DFT results

Compound & Space group & System & Theory & Result & observed \\
\hline
Tl₂PdCl₄ & P4/mmm, no. 123 & - & r2SCAN+rVV10 & calculated band gap Eg 0.92 eV & - \\
ordered LiIn₁.₅Al₀.₅ & Pmma, no. 51 & - & r2SCAN & E_form -0.19 eV per atom & - \\
Na2Ge2O5 & P4/nmm & temperature: 300 & Boltzmann equation in r2SCAN & mode-averaged phonon linewidth normalized by frequency at 300 K with the r2SCAN meta-GGA 12.3 % & - \\
Y₂AlSi₃ & P-6m2, no. 187 & - & r2SCAN & E_form -0.59 eV per atom & - \\
LaMgNiIn3 & Cmcm & - & r2SCAN & vF (rms) 6.74 10⁵ m/s; maximum-to-minimum plasma frequency ratio 1.68 & - \\
rubidium metaborate (RbBO₂) & R-3c, no. 167 & - & r2SCAN+rVV10 & calculated band gap Eg 4.58 eV & - \\
SrLa₃InSe₃ & Pm-3m, no. 221 & - & r2SCAN+rVV10 & density ρ 5.81 g/cc; signed distance to the hull of all other phases (positive above) 34 meV/atom; cohesive energy 5.03 eV per atom; N(EF) 0.18 per eV per atom & - \\
LiZnGa2 & P4/mmm & - & LDA & density ρ 6.12 g/cc; N(EF) 0.27 per eV per atom & - \\
LiBiO₂ & Pnma, no. 62 & - & r2SCAN+D4 & V/N 14.0 Å³ per atom & LiBiO2 (Ibam): volume 14.51 Å³/atom (diffraction) \\
HfOBr₂ & Immm, no. 71 & - & HSE06 & calculated band gap Eg 3.37 eV & - \\
Sn2Nb2O7 & I41 & - & r2SCAN with independent particles and HSE06's gap & ion-clamped dielectric constant within the independent-particle approximation (IPA) 6.78; polarization-dependent absorption edge shift 0.18 eV; maximum theoretical power conversion efficiency (PCE) of a solar absorber layer 500 nm thick 24.0 %; α at λ = 589 nm 5.07 per μm & - \\
NaAc₂Cu₃O₆ & C2/m, no. 12 & - & r2SCAN+rVV10, for the best-conducting or the mean polarisation & photon energy at which the imaginary part of the interband dielectric function reaches 1 (highest-conductivity polarization or polarization average) 2.27 eV; lowest plasmon energy (best-conducting or mean polarization) 1.92 eV & - \\